Simulation summary

[RPBE] W4Se5Te3 [P3m1, #156], -1% uniaxial deformation along [1-100] (remark: doubtful): CBM effective mass = 0.46 m0
[WC] FePt [Pm-3m] (remark: not the ground state): N(E) within ~0.2 eV of E_F = 1.353 states/eV per atom, mean magnitude of the group velocity on the Fermi surface = 3.105 10⁵ m/s, spin polarization near E_F = -81.75 %, largest atomic spin magnetic moment = 3.036 μ_B [experimental value: FePt (P4/mmm): ordered moment = 2.8 μB (for Fe)]
[PET-MAD-S 1.6 (machine-learned potential)] Pd2Pt2GeSi3 [Pm, #6] (remark: without LO-TO splitting): highest phonon wavenumber at q = 0 (without LO–TO splitting) = 379 1/cm
[AM05] ZnRh2Ge3 [Fmm2, #42], using the Rh2CdGe3 cell parameters: N(E) within ~0.2 eV of E_F = 0.449 states/eV per atom